Calculations on the (110) surface of ZrTiN2 (P4/mmm) (4.5 Å film) with PBE yield a surface energy of 1.29 J/m2.
Calculations on N-site C (site 4 of 4) in GeSi2N4 (Cc, No. 9) (1 out of 16) with r2SCAN yield a net spin moment of the cell of 1 μB and a largest spin moment on one atom of 0.382 μB.
With PBE, we obtain for cesium indium arsenide (Cs6InAs3) (P2_1/m, No. 11) (remark: doubtful) a hole mass (harmonic mean over directions) of 1.663 m_e.
With PBE0@PBE, we obtain for a neutral missing Te atom (site 4 of 4) in a sheet of Bi2Sb2SeSTe4 (20-atom supercell) (remark: doubtful) an electron affinity of 4.67 eV.
Calculations on manganese gallium silicide (Mn2GaSi) (Pmn2_1, No. 31) with PBE yield a spin polarisation near the Fermi level of -26.95 % and a largest spin moment on one atom of 2.252 μB.
With LDA, we obtain for a two-dimensional (2D) nanosheet of BN (P-6m2, No. 187) (1-layer slab) a computed smallest direct gap of 4.616 eV. When BN (hexagonal layered, P63/mmc) is measured, the smallest direct gap is 6.36 eV (film, 300 K, photocurrent excitation spectroscopy).
With PBEsol, we obtain for the (11-20) facet of GeSi4C (P3m1, No. 156) (d_slab = 7.2 Å) a mean distance to the nearest neighbour of 2.140 Å, a distance between the film's outermost nuclei of 6.600 Å and a shortest distance between two atoms of 1.867 Å.
With PBE, we obtain for a neutral Li interstitial in SnGe (F-43m) (32-atom cell) a largest shift of a host atom of 0.037 Å.
Calculations on a neutral missing In atom in indium aluminum sulfide (InAlS3) (P6_3/mmc, No. 194) (30-atom supercell) with PBE (remark: doubtful: the moment doesn't fit the electron count, so bands are partly filled on this k-mesh) yield a net spin moment of the cell of 1.358 μB and a largest spin moment on one atom of 0.179 μB.
Calculations on the (11-20) surface of CdSnMoO6 (P312) (10.7 Å film) with PBE yield an electron affinity of 5.47 eV.
Calculations on Br-site S in copper silver bromide (CuAgBr2) (P-4m2, No. 115) (1 out of 16) with PBEsol yield a computed widest gap near the Fermi level of 0.456 eV and a computed gap between filled and empty levels of 0.000 eV.
With MACE-MPA-0 (machine-learned potential), we obtain for a neutral Ga vacancy in Au2InGa2 (P63/mmc) (30-atom cell, from the pure elements) a defect formation energy of 0.89 eV.
With LDA, we obtain for Y2Al3In3N8 (Cmm2) a mean electron mass of 0.23 m_e.
With PBEsol+D3, we obtain for the (10-10) surface of wurtzite GaN (P63mc) (11.0 Å film) a surface energy of 2.09 J/m2.
With PBE+D3(BJ), we obtain for a two-dimensional (2D) nanosheet of In4TeSeS2 (Cm, No. 8) (1-layer slab) a mean distance to the nearest neighbour of 2.597 Å, a height between the outermost atoms of 5.660 Å, a lattice constant a of 4.028 Å and a lattice constant b of 6.930 Å.
With EAM (force field), we obtain for the (100) facet of Ti-Mo-Cu compound TiMoCu2 (Pmn2_1, No. 31) (d_slab = 6.6 Å) a surface energy of 1.41 J/m2.
With MACE-MPA-0 (machine-learned potential), we obtain for Li4TaBiNbVO12 (R3, No. 146) an elastic constant C44 of 36.64 GPa, a highest zone-centre vibration of the computed cell of 859.3 cm⁻¹, an energy of mixing from Li4TaBiNb2O12 and Li4TaBiV2O12 in the R3 structure of 11.37 meV/atom, a Poisson's ratio (Hill average) of 0.312, a longitudinal speed of sound in a polycrystal of 5.242 km/s and a transverse speed of sound in a polycrystal of 2.740 km/s.
With PBEsol, we obtain for the (111) surface of Pd (Fm-3m) (11.2 Å film) a density of states within about 0.2 eV of the Fermi level of 2.241 states/eV per atom.
Calculations on the (11-20) surface of NaBiS2 (R-3m) (16.3 Å film) with rSCAN yield an ionization energy of 5.05 eV.
With PBEsol, we obtain for the Fe-Co-Ni compound Fe2Co3Ni3 (Pmmm, No. 47) a lattice constant a of 3.472 Å, a lattice constant b of 3.479 Å and a lattice constant c of 7.013 Å.
With PBEsol, we obtain for neutral C at an interstitial site in hafnium zirconium titanium nitride (Hf3ZrTi2N6) (P2/m, No. 10) (24-atom supercell) a largest shift of a host atom of 1.296 Å.
Calculations on the (11-20) facet of ordered Cd0.8Zn0.2Te (R3m, No. 160) (d_slab = 9.1 Å) with HSE06 yield an ionization energy of 5.80 eV.
Calculations on the (110) facet of scandium indium gallium nitride (Sc2InGaN4) (P4/mmm, No. 123) (d_slab = 4.5 Å) with LDA yield an electron affinity of 4.16 eV.
With MACE-MPA-0 (machine-learned potential), we obtain for the (110) surface of Be2MnCo (Fm-3m) (7.4 Å film) a surface energy of 2.15 J/m2.